Calculated properties

crystal; space group; system; functional; remark; result; experiment
In3PAs2; No. 156; -; PBE; doubtful; "elastic constant C44 22.78 GPa; Poisson's ratio (Hill average) 0.295; Vickers hardness (empirical estimate) 3.699 GPa; longitudinal speed of sound in a polycrystal 4.068 km/s; transverse speed of sound in a polycrystal 2.193 km/s; elastic Debye temperature 238.5 K"; -
TiSiC2; No. 160; -; PET-OMat-S (machine-learned potential); -; "elastic constant C44 32.03 GPa; Poisson's ratio (Hill average) 0.325; longitudinal speed of sound in a polycrystal 8.698 km/s; transverse speed of sound in a polycrystal 4.431 km/s; elastic Debye temperature 647.0 K"; -
iron; No. 225; -; LDA; doubtful; "elastic constant C44 284.9 GPa; Poisson's ratio (Hill average) 0.253; longitudinal speed of sound in a polycrystal 8.061 km/s; transverse speed of sound in a polycrystal 4.634 km/s; elastic Debye temperature 719.5 K"; "Fe (Im-3m): longitudinal speed of sound 5960 m/s (298 K, Armco iron), transverse speed of sound 3.23 km/s (293 K, isotropic solid); Fe (α, Im-3m): Poisson's ratio 0.28 (293 K), Debye temperature 464 K"
rock-salt NbC; Fm-3m; -; AM05; -; elastic constant C44 173.6 GPa; C44 150 GPa (rock salt, single crystal)
platinum; No. 225; -; PBE; -; "elastic constant C44 73.30 GPa; Poisson's ratio (Hill average) 0.387; longitudinal speed of sound in a polycrystal 4.011 km/s; transverse speed of sound in a polycrystal 1.722 km/s; elastic Debye temperature 231.4 K"; C44 76.5 GPa (single crystal, 300 K), Poisson's ratio 0.39 (fcc, 293 K), longitudinal speed of sound 3.96 km/s (polycrystal, 293 K), transverse speed of sound 1730 m/s (293 K), Debye temperature 240 K (calorimetric, low-temperature limit)
La2RuAlO6; P4/mmm; -; PET-OMat-S (machine-learned potential); -; elastic constant C44 45.16 GPa; -
Ti; Fm-3m; -; PBEsol; -; "elastic constant C44 58.92 GPa; Poisson's ratio (Hill average) 0.353; longitudinal speed of sound in a polycrystal 5.861 km/s; transverse speed of sound in a polycrystal 2.793 km/s; elastic Debye temperature 366.2 K"; "Ti (P63/mmc): longitudinal speed of sound 5.99 km/s (298 K), transverse speed of sound 3125 m/s (298 K), Debye temperature 420 K (compiled low-temperature limit); Ti (α hcp, P63/mmc): Poisson's ratio 0.32"
Mg2SnGeO6; No. 146; -; SevenNet-l3i5+D3(BJ) (machine-learned potential); -; elastic constant C44 94.84 GPa; -
MgCdCu2O4; No. 156; -; SevenNet-0 (machine-learned potential); -; elastic constant C44 23.56 GPa; -
Cd4Be2S3Se3; No. 156; -; MACE-MPA-0 (machine-learned potential); -; "elastic constant C44 16.46 GPa; Poisson's ratio (Hill average) 0.358; longitudinal speed of sound in a polycrystal 4.096 km/s; transverse speed of sound in a polycrystal 1.927 km/s; elastic Debye temperature 224.4 K"; -
RhCo; No. 164; -; PET-OMat-S (machine-learned potential); -; "elastic constant C44 97.42 GPa; Poisson's ratio (Hill average) 0.272; longitudinal speed of sound in a polycrystal 5.907 km/s; transverse speed of sound in a polycrystal 3.306 km/s; elastic Debye temperature 469.6 K"; -
TaSiC2; No. 160; -; MACE-MPA-0 (machine-learned potential); -; elastic constant C44 42.22 GPa; -
Fe2Co3Pt3; No. 99; -; PET-OMat-S (machine-learned potential); -; "elastic constant C44 121.7 GPa; Poisson's ratio (Hill average) 0.243; longitudinal speed of sound in a polycrystal 4.328 km/s; transverse speed of sound in a polycrystal 2.520 km/s; elastic Debye temperature 353.9 K"; -
Sn4S5Se3; No. 156; -; PET-OMat-S+D3(BJ) (machine-learned potential); -; "elastic constant C44 10.39 GPa; Poisson's ratio (Hill average) 0.249"; -
Hg2CdSeTe2; No. 119; -; SevenNet-l3i5 (machine-learned potential); -; elastic constant C44 17.76 GPa; -
Cd2HgF6; No. 164; -; SevenNet-l3i5 (machine-learned potential); -; "elastic constant C44 32.64 GPa; Poisson's ratio (Hill average) 0.387; longitudinal speed of sound in a polycrystal 4.184 km/s; transverse speed of sound in a polycrystal 1.796 km/s; elastic Debye temperature 249.3 K"; -
W4CoNi; R-3m; -; EAM (force field); doubtful: it relaxed to a cell whose proportions differ from the given one's by over 8%; "elastic constant C44 42.82 GPa; Poisson's ratio (Hill average) 0.404; longitudinal speed of sound in a polycrystal 4.306 km/s; transverse speed of sound in a polycrystal 1.726 km/s; elastic Debye temperature 226.5 K"; -
NbBi; I41md; -; LDA; doubtful; "elastic constant C44 43.46 GPa; Poisson's ratio (Hill average) 0.334"; -
Sn3Si5; P3m1; -; GFN1-xTB (tight binding); -; elastic constant C44 19.47 GPa; -
Ti3Ni3SiGe2; No. 189; -; PET-OMat-S (machine-learned potential); -; elastic constant C44 107.5 GPa; -
VZrTiN3; No. 156; -; PET-OMat-S (machine-learned potential); -; "elastic constant C44 165.3 GPa; Poisson's ratio (Hill average) 0.280; longitudinal speed of sound in a polycrystal 8.098 km/s; transverse speed of sound in a polycrystal 4.480 km/s; elastic Debye temperature 685.5 K"; -
face-centered cubic palladium; -; -; PBE; -; "elastic constant C44 63.28 GPa; Poisson's ratio (Hill average) 0.383; longitudinal speed of sound in a polycrystal 4.427 km/s; transverse speed of sound in a polycrystal 1.927 km/s; elastic Debye temperature 260.9 K"; C44 71.2 GPa (single crystal), Poisson's ratio 0.3893 (298 K, quasi-isotropic), longitudinal speed of sound 4540 m/s (fcc, 293 K), transverse speed of sound 1932 m/s, or 1.932 km/s (polycrystal, 293 K), Debye temperature 273 K (bulk value)
Sn2SSe; No. 123; on the lattice of Cd2SSe; PW91; -; elastic constant C44 13.02 GPa; -
W4CoAg; No. 166; -; EAM (force field); doubtful: it relaxed to a cell whose proportions differ from the given one's by over 8%; "elastic constant C44 46.83 GPa; Poisson's ratio (Hill average) 0.380; longitudinal speed of sound in a polycrystal 4.562 km/s; transverse speed of sound in a polycrystal 2.008 km/s; elastic Debye temperature 260.8 K"; -